DFT results

| Crystal | Symmetry | System | Theory | V/N [Å³/atom] | experimental value |
|---|---|---|---|---|---|
| RbPH | P1, No. 1 | - | BEEF-vdW | 30 | - |
| RhAuGeS<sub>4</sub> | Imma, No. 74 | -1.5% biaxial strain in the (100) plane | HSE06 | 18 | - |
| Bi<sub>8</sub>TeSe<sub>3</sub>S<sub>2</sub> | Pm, No. 6 | - | GFN1-xTB (tight binding) | 27 | - |
| ZnLaSi<sub>2</sub> | P2<sub>1</sub>/m, No. 11 | -0.75% uniaxial strain along [100] | BEEF-vdW | 20 | - |
| Pt<sub>5</sub>Fe | P4/mmm, No. 123 | - | MACE-MPA-0 (machine-learned potential) | 15 | - |
| wadsleyite-type zinc orthosilicate | - | +3% biaxial strain in the (001) plane | PET-OMAD-S (machine-learned potential) | 10 | unstrained Zn2SiO4 (Imma): volume 9.90 Å³/atom (diffraction) |
| NbLuSe<sub>4</sub> | C2/c, No. 15 | +0.5% biaxial strain in the (001) plane | PBEsol | 23 | - |
| Hf2TiS4Se2 | Cm | -0.5% biaxial strain in the (001) plane | rev-vdW-DF2 | 22 | - |
| PtRuBaO<sub>6</sub> | P312, No. 149 | - | SevenNet-l3i5 (machine-learned potential) | 16 | - |
| PuS | Pm-3m | - | SevenNet-0 (machine-learned potential) | 21 | PuS (Fm-3m): volume 21.27 Å³/atom (diffraction) |
| Ga<sub>6</sub>Co<sub>5</sub> | Immm, No. 71 | -1% uniaxial strain along [100] | PBEsol | 12 | - |
| SnCsSb | P6<sub>3</sub>mc, No. 186 | - | PBEsol+D3(BJ) | 38 | - |